Simulation summary

According to r²SCAN, Al5Mo in P6322 has a unit-cell parameter a of 4.871 Å and a cell length c of 8.820 Å. In the lab, it shows a = 4.912, c = 8.86 Å (diffraction). At the revPBE level, a (001) film of Ba2IrO4 (about 13 Å thick (on the ordered crystal's own axes)) shows a work function of 1.15 eV.